DFT results

[r2SCAN+rVV10] delafossite AgScO2: calculated energy band gap = 2.50 eV [measured: optical gap = 3.8 eV (powder, diffuse reflectance)]